With PET-MAD-S 1.6 (machine-learned potential), we obtain for tetragonal ordered Nb0.5Ta0.5C (P4/mmm) a bulk modulus of 235 GPa. With PET-OMat-S (machine-learned potential), we obtain for CaHfAg2Sn4 (P4/mmm) a bulk modulus of 57 GPa. With MACE-MPA-0 (machine-learned potential), we obtain for cubic arsenic monoselenide (AsSe) (Fm-3m) a bulk modulus of 69 GPa. Calculations on trigonal Al3NP2 (P3m1) with PBEsol yield a bulk modulus of 102 GPa. Calculations on ScBa2BiO6 (P4/mmm) with SevenNet-0 (machine-learned potential) yield a bulk modulus of 109 GPa. Calculations on cubic In5CuO8 (F-43m) with MACE-MPA-0 (machine-learned potential) yield a bulk modulus of 110 GPa. Calculations on orthorhombic Al5Ag3 (Amm2) with EAM (force field) yield a bulk modulus of 102 GPa. Calculations on Li2ZnSnS4 (Pmn21) with MACE-MPA-0 (machine-learned potential) yield a bulk modulus of 40 GPa. With MACE-MPA-0 (machine-learned potential), we obtain for hexagonal Pd6GeSi2 (P-6) a bulk modulus of 161 GPa. In experiments on Ti (hcp alpha phase, P63/mmc), the bulk modulus is 114 GPa (compression experiment). Calculations on cubic titanium (Ti) (Fm-3m) with PBEsol yield a bulk modulus of 115 GPa. With LDA, we obtain for monoclinic HfGe2SiO8 (C2/m) a bulk modulus of 256 GPa. With PBE, we obtain for hexagonal TaGe (P63/mmc) a bulk modulus of 114 GPa. Experiment gives Cs (Im-3m) a bulk modulus of 2 GPa (300 K). Calculations on bcc cesium with PBEsol yield a bulk modulus of 2 GPa. With r²SCAN+D3(BJ)-ATM, we obtain for InAl2P2N (P3m1) (remark: doubtful: the cell is unstable against strain in DFT) a bulk modulus of 98 GPa. Calculations on monoclinic VHfO4 (P21) with CHGNet 0.3.0 (machine-learned potential) (remark: doubtful: it relaxed to a cell whose proportions differ from the given one's by over 8%) yield a bulk modulus of 160 GPa. Measurements on Co (Fm-3m) find a bulk modulus of 182 GPa (300 K). Calculations on Co (Fm-3m) with PBE yield a bulk modulus of 216 GPa.